DFT results

## LiGe3SbTe5 (R3m)
HSE06 hybrid DFT results
theoretical VBM–CBM gap: 1.02 eV

## Cu2GeTeS2 (Imm2)
HSE06 hybrid DFT results
theoretical VBM–CBM gap: 1.00 eV

## CdV2O4 (I41/a)
r2SCAN+U results
theoretical VBM–CBM gap: 1.41 eV

## RaAg2GeS4 (I-42m)
an optimally tuned hybrid with spin-orbit coupling results
theoretical VBM–CBM gap: 2.13 eV

## Al3BN4 (Cm)
r2SCAN meta-GGA results
theoretical VBM–CBM gap: 4.51 eV

## cobalt antimony sulfide (P2_13)
HSE06 hybrid DFT results
theoretical VBM–CBM gap: 1.40 eV
expt.: CoSbS (Pbca): optical gap = 0.62 eV (roughly, below 200 K, by extrapolating the optical absorption edge, on a single crystal)

## Ba4ZrN4 (P-1)
an optimally tuned hybrid with spin-orbit coupling results
theoretical VBM–CBM gap: 1.81 eV

## barium digermanate (Cmce)
HSE06 hybrid DFT results
theoretical VBM–CBM gap: 3.91 eV